Simulation summary

Q: What does HSE06 give for Ba2HfZrO6 (Fm-3m) (at 20 GPa)?
A: The length of lattice vector a is 8.090 Å, the ρ_calc is 8.034 g/cm³, the average nearest-neighbor distance is 2.185 Å, the shortest Zr–neighbor distance in the first coordination shell is 2.031 Å, the longest Zr bond length in the first coordination shell is 2.031 Å and the relative volume change is -9.071 %.

In the lab, VRu (Pm-3m) shows a band gap of 0 eV (CsCl type, a metal, no gap).
Q: What does HSE06 give for B2 VRu?
A: The calculated electronic band gap is 0.00 eV.

Q: What does SOGGA11-X give for orthorhombic ordered ZnSe0.75Te0.25 (Pmm2, no. 25) (+1.8% shear strain between [100] and [001])?
A: The calculated electronic band gap is 3.92 eV.

Task: estimate the PBEsol result for monoclinic MgZn4Al2 (C2/m, no. 12).
Answer: mean atomic volume 16.0 Å3/atom

Task: estimate the BLYP result for tetragonal BaCd2AgGe (I4mm, no. 107).
Answer: DOS near E_F (about ±0.2 eV) 0.373 states/eV per atom

Q: What does HSE06 give for trigonal ordered ZnS0.8Te0.2 (P3m1, no. 156) (-3% uniaxial strain along [1-100], other dimensions held)?
A: The average nearest-neighbor distance is 2.357 Å, the shortest Te–neighbor distance in the first coordination shell is 2.533 Å and the longest Te bond length in the first coordination shell is 2.631 Å.

Q: What does r2SCAN give for tetragonal SrCuSn2Si (I4mm, no. 107) (remark: without LO-TO splitting)?
A: The ω_max(Γ) is 319 cm-1.

Task: estimate the r2SCAN+D3(BJ) result for monoclinic Ac2NSeI (C2/m, no. 12).
Answer: electron effective mass 0.40 mₑ

Task: estimate the PBEsol result for PbGeO4 (P21/c).
Answer: E_f -1.20 eV atom⁻¹

Task: estimate the PBEsol result for monoclinic In2AlGa2P4As (Cm, no. 8).
Answer: bulk modulus 74 GPa

Q: What does LAK give for HfV2C3 (P-3m1)?
A: The DOS near E_F (about ±0.2 eV) is 0.347 states/eV per atom.

Task: estimate the r2SCAN result for orthorhombic Mg5Cu3 (Cmmm, no. 65) (remark: doubtful: the k-mesh, or the interpolation on it, may be too coarse).
Answer: length of lattice vector a 6.600 Å, unit cell dimension b 9.068 Å and unit-cell edge length c 4.462 Å

Q: What does HSE06 give for MgLa2Zn (P4/mmm)?
A: The elastic modulus C13 is 28.98 GPa, the elastic modulus C33 is 49.53 GPa, the elastic modulus C44 is 35.44 GPa, the ν (Hill average) is 0.256, the v_L (polycrystal) is 3.637 km s⁻¹ and the transverse acoustic velocity v_T in polycrystalline form is 2.083 km s⁻¹.

Experimentally, unstrained Pd (Fm-3m) has a volume of 14.75 Å³/atom (diffraction).
Q: What does rSCAN give for face-centered cubic palladium (-0.8% uniaxial strain along [111])?
A: The mean atomic volume is 14.9 Å3/atom.

Task: estimate the LAK result for trigonal SrAl2C2 (P-3m1, no. 164) (-1% biaxial strain in the (0001) plane).
Answer: mean atomic volume 14.0 Å3/atom

Task: estimate the PET-MAD-S 1.6 (machine-learned potential) result for MgYIr4 (F-43m).
Answer: mean atomic volume 17.1 Å3/atom

Task: estimate the r2SCAN+rVV10 result for NbMoN (P31m).
Answer: DOS near E_F (about ±0.2 eV) 0.580 states/eV per atom

Q: What does HSE06 give for LaZn2InGe (Imm2)?
A: The calculated electronic band gap is 0.00 eV.

Q: What does HSE12s give for cubic MgRhAgGa (F-43m, no. 216)?
A: The DOS near E_F (about ±0.2 eV) is 0.369 states/eV per atom, the mean Fermi speed is 9.107 10⁵ m/s, the polycrystalline shear modulus in the Voigt-Reuss-Hill approximation is 29.93 GPa, the VRH-averaged elastic modulus E is 83.00 GPa, the elastic modulus C11 is 134.9 GPa and the elastic modulus C12 is 115.7 GPa.

Q: What does HSE06 give for CuCdAlS3 (Cm)?
A: The length of lattice vector a is 12.87 Å, the unit cell dimension b is 3.850 Å, the unit-cell edge length c is 5.560 Å, the ρ_calc is 3.991 g/cm³, the average nearest-neighbor distance is 2.304 Å and the β (conventional cell) is 115.4 degrees.

Task: estimate the vdW-DF-C09 result for tetragonal LaSn2Sb (P4/mmm, no. 123).
Answer: DOS near E_F (about ±0.2 eV) 0.576 states/eV per atom

Q: What does MACE-MPA-0 (machine-learned potential) give for cubic MnIrTe (F-43m, no. 216)?
A: The v_L (polycrystal) is 3.954 km s⁻¹, the transverse acoustic velocity v_T in polycrystalline form is 1.762 km s⁻¹ and the elastic-constant Debye temperature T_D is 220.9 K.

Q: What does HISS give for tetragonal ruthenia (P42/mnm, no. 136)?
A: The DOS near E_F (about ±0.4 eV) is 0.092 states/eV per atom.

Task: estimate the LDA result for hexagonal La2Ni2GeSi (P-6m2, no. 187).
Answer: wavenumber of the lowest-lying optical phonon at the Brillouin zone centre (negative if imaginary) 77.87 cm-1